Calculated properties

formula, symmetry, system, theory, result, experiment
Co4TaGe5, "P4/mmm, #123", -, r2SCAN, DOS within ~0.2 eV of EF 0.360 states/eV per atom; spin polarization near the Fermi level 5.29 %; largest local magnetic moment (spin contribution) 1.009 Bohr magnetons, -
PtVTi2N, "P4/mmm, #123", -, OFR2, DOS within ~0.2 eV of EF 0.625 states/eV per atom, -
Cr2Ir2C, R-3m, -, r2SCAN, DOS within ~0.2 eV of EF 0.742 states/eV per atom, -
CrI3 (chromium triiodide), "Pm-3m, #221", -, LDA+SOC, DOS within ~0.2 eV of EF 1.386 states/eV per atom; largest local magnetic moment (spin contribution) 4.192 Bohr magnetons; max. abs. orbital moment on a single atom 0.042 Bohr magnetons, "CrI3 (R-3): ordered moment = 3 μB (for Cr, 4 K, neutron powder diffraction)"
Zn2AgHf, "Fm-3m, #225", using the LaAgZn2 cell parameters, r2SCAN, DOS within ~0.2 eV of EF 0.494 states/eV per atom; average Fermi velocity 5.561 10⁵ m/s; arithmetic mean of the Voigt and Reuss shear moduli 11.12 GPa; Hill-averaged Young's modulus 29.38 GPa; elastic tensor component C11 35.44 GPa; elastic tensor component C12 23.40 GPa, -
WO2, I41/amd, -, r2SCAN, DOS within ~0.2 eV of EF 0.276 states/eV per atom; E − E_rutile 137.1 meV atom⁻¹, -
Al3Hf4, "P6/mmm, #191", ε_biax = +4.5% in the (0001) plane, LDA, DOS within ~0.2 eV of EF 0.443 states/eV per atom, -
FeCu2BaS4, "I-42m, #121", -, AM05, DOS within ~0.2 eV of EF 0.493 states/eV per atom; spin polarization near the Fermi level 67.06 %; largest local magnetic moment (spin contribution) 3.231 Bohr magnetons, -